DFT results

r²SCAN+D3(BJ) predicts that cinnabar-type HgSe has a V/N of 26.4 A^3/atom. When HgSe (F-43m) is measured, the volume is 27.98 Å³/atom (diffraction).
r²SCAN+SOC predicts that MgCd5Se3Te3 (No. 156) has a computed E_g (direct) of 0.601 eV.
DFT-PBEsol gives NaNO2 (No. 44) (shear strain of +1.5% between the [001] and [100] directions) a static dielectric constant κ of 5.0. In the lab, unstrained NaNO2 (Imm2) shows a static permittivity of 8.
DFT-PBEsol gives Mg3ZnS4 (No. 12) a minimum optical phonon frequency ω_min at the Γ point (imaginary modes negative) of 90.78 cm⁻¹, a mean high-frequency relative permittivity of 6.348 and a n_∞ (orientational average) of 2.519.
DFT-PBEsol predicts that In2PSb (No. 156) has a minimum optical phonon frequency ω_min at the Γ point (imaginary modes negative) of 36.38 cm⁻¹.
r²SCANh predicts that LuScTa2O8 (No. 3) (-2.25% (001) biaxial strain, out-of-plane dimension fixed) has a computed E_g (direct) of 5.672 eV.
MACE-MPA-0 (machine-learned potential) predicts that PbBeS2 (No. 160) has a minimum optical phonon frequency ω_min at the Γ point (imaginary modes negative) of 50.67 cm⁻¹.
DFT (LDA) predicts that PtSeTe (No. 164) (50% unlike-species pairs, P-3m1 ordering) has a computed E_gap of 0.00 eV.
SevenNet-l3i5 (machine-learned potential) predicts that In2AlGaAs4 (Pm) (+0.5% uniaxial strain along [100]) has a V/N of 26.7 A^3/atom.
DFT-PBEsol predicts that Ge2HfTiO6 (No. 123) has a computed E_gap of 1.21 eV.
DFT-PBE gives Ti2N2O (No. 36) a static dielectric constant κ of 12.0.
PET-MAD-S 1.6 (machine-learned potential) gives Ca4GaSb (No. 166) (remark: without LO-TO splitting) a highest optical phonon frequency at Γ of 182 cm⁻¹.
DFT-PBE gives V3Ni2Si3 (No. 63) a V/N of 12.7 A^3/atom.
SevenNet-l3i5 (machine-learned potential) gives Ge2SSe (P4/nmm) a V/N of 23.7 A^3/atom.
DFT-PBE predicts that LaScAl2O6 (No. 155) has a minimum optical phonon frequency ω_min at the Γ point (imaginary modes negative) of -200.9 cm⁻¹, a mean high-frequency relative permittivity of 4.688, a n_∞ (orientational average) of 2.165 and an optical birefringence (extraordinary minus ordinary) of -0.046.
DFT-PBEsol gives CuGe2 (No. 140) (initial structure: I4/mcm) a ΔH_f of 0.10 eV per atom.